[r²SCAN] AgAlCr4Se8 (No. 216): maximum local magnetic moment = 2.93 μ_B, saturation magnetic polarisation Js = 0.46 T, energy advantage of parallel spin alignment over the best alternative arrangement = 2 meV per magnetic atom
[r²SCAN] ordered Cr2Ga0.5Al0.5C (No. 187): maximum local magnetic moment = 1.42 μ_B, saturation magnetic polarisation Js = 0.00 T, abs(P(EF)) = 0.00 %, energy advantage of parallel spin alignment over the best alternative arrangement = -74 meV per magnetic atom
[r2SCAN+rVV10] NbCrGe (P-62m): maximum local magnetic moment = 2.62 μ_B, saturation magnetic polarisation Js = 0.59 T, abs(P(EF)) = 66 %, energy advantage of parallel spin alignment over the best alternative arrangement = 30 meV per magnetic atom
[r2SCAN+U] ZnMnGeO4 (No. 62): maximum local magnetic moment = 4.24 μ_B, saturation magnetic polarisation Js = 0.00 T, energy advantage of parallel spin alignment over the best alternative arrangement = -15 meV per magnetic atom
[r²SCAN] GdScO3 (P63cm) (remark: the magnetic order is undecided): maximum local magnetic moment = 6.86 μ_B, saturation magnetic polarisation Js = 0.40 T, energy advantage of parallel spin alignment over the best alternative arrangement = -4 meV per magnetic atom
[r²SCAN] TcFe5 (No. 123): maximum local magnetic moment = 2.78 μ_B, saturation magnetic polarisation Js = 2.02 T, abs(P(EF)) = 11 %, energy advantage of parallel spin alignment over the best alternative arrangement = 17 meV per magnetic atom
[r2SCAN+U] Ni15Ti4O24 (P-3m1): maximum local magnetic moment = 1.69 μ_B, saturation magnetic polarisation Js = 0.43 T, energy advantage of parallel spin alignment over the best alternative arrangement = -45 meV per magnetic atom
[r²SCAN] Gd3WO6(BO3) (P63) (remark: the magnetic order is undecided): maximum local magnetic moment = 6.86 μ_B, saturation magnetic polarisation Js = 0.48 T, energy advantage of parallel spin alignment over the best alternative arrangement = 0.0 meV per magnetic atom; vs measured: ordered moment 7 μB (for Gd, 0.4 K, SQUID magnetometry)
[r2SCAN+U] GdCrTeO6 (No. 163): maximum local magnetic moment = 6.88 μ_B, saturation magnetic polarisation Js = 0.00 T, energy advantage of parallel spin alignment over the best alternative arrangement = -3 meV per magnetic atom
[r²SCAN] TiV2O4 (No. 12): maximum local magnetic moment = 1.78 μ_B, saturation magnetic polarisation Js = 0.00 T, energy advantage of parallel spin alignment over the best alternative arrangement = -190 meV per magnetic atom
[r²SCAN] Ti2Co3Sn2 (R3m) (remark: the magnetic order is undecided): maximum local magnetic moment = 1.38 μ_B, saturation magnetic polarisation Js = 0.00 T, abs(P(EF)) = 0.00 %
[r²SCAN] A15 Ti3Hg (Pm-3n): maximum local magnetic moment = 0.38 μ_B, saturation magnetic polarisation Js = 0.00 T, abs(P(EF)) = 0.00 %, energy advantage of parallel spin alignment over the best alternative arrangement = -5 meV per magnetic atom
[r²SCAN] Cr8Ru (No. 139): maximum local magnetic moment = 2.51 μ_B, saturation magnetic polarisation Js = 0.00 T, abs(P(EF)) = 0.00 %, energy advantage of parallel spin alignment over the best alternative arrangement = -253 meV per magnetic atom
[r²SCAN] 6H-LiBa3Ir2O9 (remark: the magnetic order is undecided): maximum local magnetic moment = 0.79 μ_B, saturation magnetic polarisation Js = 0.00 T
[r2SCAN+U] β-BaVSi2O7: maximum local magnetic moment = 0.70 μ_B, saturation magnetic polarisation Js = 0.00 T, energy advantage of parallel spin alignment over the best alternative arrangement = -2 meV per magnetic atom
[r2SCAN+U] FeB2O4 (No. 2): maximum local magnetic moment = 3.48 μ_B, saturation magnetic polarisation Js = 0.00 T, energy advantage of parallel spin alignment over the best alternative arrangement = -14 meV per magnetic atom
[r²SCAN] Mn3Rh13 (No. 38): maximum local magnetic moment = 3.73 μ_B, saturation magnetic polarisation Js = 0.00 T, abs(P(EF)) = 0.00 %, energy advantage of parallel spin alignment over the best alternative arrangement = -102 meV per magnetic atom
[r2SCANh] GeV3O9 (No. 130): maximum local magnetic moment = 0.67 μ_B, saturation magnetic polarisation Js = 0.00 T, energy advantage of parallel spin alignment over the best alternative arrangement = -3 meV per magnetic atom
[r2SCAN+U+rVV10] V3Si2O8 (No. 14): maximum local magnetic moment = 2.14 μ_B, saturation magnetic polarisation Js = 0.00 T, energy advantage of parallel spin alignment over the best alternative arrangement = -3 meV per magnetic atom
[r²SCAN] MgCoNi (Amm2): maximum local magnetic moment = 1.87 μ_B, saturation magnetic polarisation Js = 0.60 T, abs(P(EF)) = 41 %, energy advantage of parallel spin alignment over the best alternative arrangement = 21 meV per magnetic atom
[r²SCAN] B2 FeCo (Pm-3m): maximum local magnetic moment = 3.10 μ_B, saturation magnetic polarisation Js = 2.46 T, abs(P(EF)) = 18 %, energy advantage of parallel spin alignment over the best alternative arrangement = 338 meV per magnetic atom; vs measured: ordered moment 3 μB (CuZn type, for Fe, ordered state), saturation magnetisation 2.433 T (wairauite)
[r²SCAN] Cu3Au-type TiZn3: maximum local magnetic moment = 0.71 μ_B, saturation magnetic polarisation Js = 0.00 T, abs(P(EF)) = 0.00 %, energy advantage of parallel spin alignment over the best alternative arrangement = -27 meV per magnetic atom
[r²SCAN] MoRhSi (Pnma) (remark: the magnetic order is undecided): maximum local magnetic moment = 0.55 μ_B, saturation magnetic polarisation Js = 0.00 T, abs(P(EF)) = 0.00 %, energy advantage of parallel spin alignment over the best alternative arrangement = -9 meV per magnetic atom
[r²SCAN] Sb3SiSe6 (No. 146): maximum local magnetic moment = 0.21 μ_B, saturation magnetic polarisation Js = 0.00 T, energy advantage of parallel spin alignment over the best alternative arrangement = -21 meV per magnetic atom